{"formula": "PdGe2Te4", "sg": "R-3m", "xc": "HSE06", "theoretical band-gap energy [eV]": 0.0}
{"formula": "Tl2NpI2Br4", "sg": "C2/m", "xc": "r2SCAN+U", "formation enthalpy [eV per atom]": -1.2}
{"formula": "Na6MoAs4", "sg": "P63mc", "xc": "r2SCAN+rVV10 shifted to the HSE06 gap", "long-wavelength refractive index": 2.95, "optical permittivity ε_opt": 8.72, "optical constant n at 589 nm": 2.54, "zero-frequency electronic birefringence Δn(0)": 0.090, "birefringence (λ = 589 nm)": 0.314, "direct absorption edge (α = 1 μm⁻¹) [eV]": 1.37}
{"formula": "CsTl(SeO4)2", "sg": "R-3", "xc": "r2SCAN", "energy above the ground-state hull [meV per atom]": 0.0, "cohesion energy [eV per atom]": 3.53, "density [g/cm^3]": 4.88, "E_form (SOC) [eV per atom]": -0.970}
{"formula": "Ba8PdGa2", "sg": "C2/m", "xc": "r2SCAN", "volume per atom [A^3/atom]": 43}
{"formula": "La3Rh2Cu4", "sg": "C2/m", "xc": "r2SCAN", "mean Bader basin volume V_Bader of La [Å³]": 21.9, "mean Bader basin volume V_Bader of Rh [Å³]": 24.3, "mean Bader basin volume V_Bader of Cu [Å³]": 18.2}
{"formula": "HgTl2Pb2", "sg": "I4/mmm", "xc": "r2SCAN", "L* (CIELAB colour)": 90, "CIE 1976 a* coordinate": 0.00, "yellowness (b*)": 1, "chroma in the CIE L*a*b* colour space": 1}
{"formula": "Sc3AgGa12", "sg": "P4/mmm", "xc": "r2SCAN", "remark": "elastically unstable", "11 component of the elastic stiffness tensor in Voigt notation [GPa]": 123, "12 component of the elastic stiffness tensor in Voigt notation [GPa]": 56.4, "13 component of the elastic stiffness tensor in Voigt notation [GPa]": 59.8, "33 component of the elastic stiffness tensor in Voigt notation [GPa]": 119, "44 component of the elastic stiffness tensor in Voigt notation [GPa]": -8.2, "66 component of the elastic stiffness tensor in Voigt notation [GPa]": 26.5}
{"formula": "RbBa4Sb3O", "sg": "I4/mcm", "xc": "r2SCAN+rVV10", "average Bader charge of Rb [e]": 0.69, "average Bader charge of Ba [e]": 1.32, "average Bader charge of Sb [e]": -1.51, "average Bader charge of O [e]": -1.45}
{"formula": "Sr3AuSi2", "sg": "Pnma", "xc": "r2SCAN", "Fermi-level density of states g(EF) in the presence of SOC [per eV per atom]": 0.50}
{"formula": "SrCa14La", "sg": "P4/mmm", "xc": "r2SCAN", "bulk modulus K [GPa]": 18}
{"formula": "ScMn3Pt4", "sg": "Pmma", "xc": "r2SCAN", "mean Bader basin volume V_Bader of Sc [Å³]": 9.4, "mean Bader basin volume V_Bader of Mn [Å³]": 10.7, "mean Bader basin volume V_Bader of Pt [Å³]": 20.6}
{"formula": "LaMgPt2P2", "sg": "P-3m1", "xc": "r2SCAN", "⟨ε2^inter⟩ (800–2500 nm)": 22}
{"formula": "LiBaPuO5", "sg": "C2/c", "xc": "r2SCAN+U", "Ba 5p orbital occupancy per atom": 5.9, "centre of gravity of the occupied Ba 5p states with respect to the top of the valence band [eV]": -10.33, "Pu 6d orbital occupancy per atom": 1.7, "centre of gravity of the occupied Pu 6d states with respect to the top of the valence band [eV]": -3.18, "Pu 5f orbital occupancy per atom": 4.7, "centre of gravity of the occupied Pu 5f states with respect to the top of the valence band [eV]": -1.85}
{"formula": "Sc2Zr4In3C3", "sg": "C2/c", "xc": "r2SCAN", "In 5p orbital occupancy per atom": 2.3, "occupied In 5p band centre relative to EF [eV]": -2.04, "C 2p orbital occupancy per atom": 3.3, "occupied C 2p band centre relative to EF [eV]": -2.82}
{"formula": "PrMgNi4H4", "sg": "Pmn21", "xc": "r2SCAN", "44 component of the elastic stiffness tensor in Voigt notation [GPa]": 59.8, "55 component of the elastic stiffness tensor in Voigt notation [GPa]": 58.4, "66 component of the elastic stiffness tensor in Voigt notation [GPa]": 41.8}
{"formula": "TbRh2B2C", "sg": "I4/mmm", "xc": "r2SCAN", "partial DOS of Tb 5d states at EF per eV and Tb atom": 0.25, "partial DOS of Rh 4d states at EF per eV and Rh atom": 0.51, "partial DOS of B 2p states at EF per eV and B atom": 0.15, "partial DOS of C 2p states at EF per eV and C atom": 0.28}
{"formula": "Mg2Ag", "sg": "I4/mmm", "xc": "r2SCAN", "volume per atom [A^3/atom]": 19}
{"formula": "FeIrO5", "sg": "P-1", "case": "Ir-193 Mossbauer data", "xc": "r2SCAN", "mean isomer shift δ with respect to metallic iridium [mm/s]": 1.25}
{"formula": "ScMg3Zn8", "sg": "R3m", "xc": "r2SCAN", "unscreened Drude plasma energy [eV]": 4.42, "lowest of the three principal unscreened plasma energies [eV]": 4.33, "energy of the lowest-lying plasmon [eV]": 12.50, "plasmonic quality factor −ε1/ε2 at 633 nm": 0.49, "solar absorptance αs (opaque) [%]": 27, "VLT (10 nm film) [%]": 14}
{"formula": "SrIrIn", "sg": "C2/m", "xc": "r2SCAN", "dip position in the reflection spectrum [nm]": 740, "R_min at the reflectivity dip [%]": 44}
{"formula": "C7H10BrNO4S", "sg": "P-1", "xc": "r2SCAN+rVV10", "formation enthalpy [eV per atom]": -0.5}
{"formula": "ScCo6Ge4Si2", "sg": "P6/mmm", "xc": "r2SCAN", "ωp [eV]": 3.44, "vF,rms [×10⁵ m/s]": 4.05, "bulk resistivity × electron mean free path [×10⁻¹⁶ Ω m²]": 18.8, "ωp,min [eV]": 2.05, "maximum plasma energy ħω_p [eV]": 5.21, "resistivity × MFP along the best axis [×10⁻¹⁶ Ω m²]": 8.64}
{"formula": "Bi3CmS6", "sg": "P21/m", "xc": "r2SCAN+rVV10", "theoretical band gap with SOC [eV]": 0.90}
{"formula": "YCu4In8", "sg": "I4/mmm", "xc": "r2SCAN", "In 5p orbital occupancy per atom": 2.2, "occupied In 5p band centre relative to EF [eV]": -4.01}
{"formula": "Mg2Rh5AuB2", "sg": "P4/mbm", "xc": "r2SCAN", "L* (CIELAB colour)": 80, "CIE 1976 a* coordinate": -3, "yellowness (b*)": 5, "chroma in the CIE L*a*b* colour space": 6}
{"formula": "TaV2Mo2", "sg": "R-3m", "xc": "r2SCAN", "formation enthalpy [eV per atom]": -0.1}
{"formula": "C18H13ClN2O", "sg": "P-1", "xc": "r2SCAN+rVV10", "shortest C–H bond length [Å]": 1.08, "shortest C–N bond length [Å]": 1.16, "shortest C–O bond length [Å]": 1.23, "nearest-neighbour spacing d(C–C) [Å]": 1.35, "shortest C–Cl bond length [Å]": 1.74}
{"formula": "CdSbAt", "sg": "P21/m", "xc": "r2SCAN+rVV10", "46 component of the elastic stiffness tensor in Voigt notation [GPa]": -0.9}
{"formula": "LaNb(PO4)2(SO4)", "sg": "Cc", "xc": "r2SCAN", "average Bader charge of La [e]": 2.36, "average Bader charge of Nb [e]": 2.98, "average Bader charge of P [e]": 3.89, "average Bader charge of S [e]": 4.14, "average Bader charge of O [e]": -1.44}
{"formula": "CsZnScS3", "sg": "Cmcm", "xc": "r2SCAN + SOC", "r2SCAN gap with SOC [eV]": 2.42}
{"formula": "C40 vanadium disilicide", "sg": "P6222", "xc": "r2SCAN", "G-modulus [GPa]": 163, "tensile modulus [GPa]": 379, "Poisson's ratio ν": 0.16, "density [g/cm^3]": 4.75, "incompressibility K [GPa]": 187, "elastic anisotropy index Aᵁ": 0.06, "experimental value": "shear modulus = 147.9 GPa (single crystal, Hill average of measured single-crystal elastic constants), Young's modulus = 331 GPa, Poisson's ratio = 0.158 (single crystal, Hill average of measured single-crystal elastic constants), density = 4.71 g/cm³ (CrSi2 type, X-ray), bulk modulus = 167.2 GPa (single crystal, Hill average of measured single-crystal elastic constants)"}